Computed values

Crystal & Space group & System & Theory & Remark & V/N [Å³/atom] & measured \\
\hline
C$_2$P$_2$O$_6$Te$_2$ & C2/c, No. 15 & at 6 GPa & rVV10 & - & 13.0 & - \\
HfSn$_3$TeS$_7$ & Pm, No. 6 & - & rev-vdW-DF2 & - & 24.3 & - \\
Fe$_2$InO & I4$_1$/amd, No. 141 & - & PBEsol & not the ground state & 15.3 & - \\
Sn$_4$GeSi$_3$ & P3m1, No. 156 & at 1 GPa & GFN1-xTB (tight binding) & - & 26.5 & - \\
MoCo$_4$Pt & F$\bar{4}$3m, No. 216 & - & PBEsol & - & 11.6 & - \\
Mn$_2$CrGeS$_6$ & R3, No. 146 & - & MACE-MPA-0 (machine-learned potential) & - & 18.0 & - \\
Ba$_2$YZrO$_6$ & C2/m, No. 12 & at 5 GPa & PBEsol & - & 14.9 & - \\
AuIn$_2$ & Pnma, No. 62 & - & r2SCAN & - & 22.5 & AuIn2 (Fm-3m): volume 22.91 Å³/atom (diffraction) \\
LaFe$_4$Al$_8$ & I4/mmm, No. 139 & at 5 GPa & HSE06 & doubtful & 15.3 & - \\
Hf3Zr3PtSb2 & P-62m & - & MS-B86bl & - & 21.4 & - \\
La$_2$Mo$_2$C$_3$ & C2/m, No. 12 & +1.5% biaxial strain in the (100) plane & SevenNet-0 (machine-learned potential) & - & 16.7 & - \\
IrCuS$_4$ & Cmmm, No. 65 & - & SevenNet-l3i5 (machine-learned potential) & - & 17.7 & - \\
CsK$_2$F$_3$ & P$\bar{3}$m1, No. 164 & - & r2SCAN & - & 21.4 & - \\
InB$_4$NP$_4$ & R3m, No. 160 & - & PBEsol & - & 12.4 & - \\
Mg2Y3 & P4/mmm & at 6 GPa & PET-MAD-S 1.6 (machine-learned potential) & - & 25.5 & - \\
PdSn3 & Cmce & - & r2SCAN & - & 23.0 & volume 22.60 Å³/atom (diffraction) \\